C14H10Br2 (P21/c): theory against experiment

Volume: calculated: r²SCAN+D3(BJ) 11.14 Å³/atom; HSE06+D3 11.54 Å³/atom; rVV10 11.1 Å³/atom | lab: 11.83 Å³/atom (293 K, diffraction)